(NH4)2Fe3(P2O7)2·2H2O (P21/c): theory against experiment

Volume: calculated: r²SCAN+U+rVV10 9.39 Å³/atom | lab: 9.66 Å³/atom (173 K, diffraction)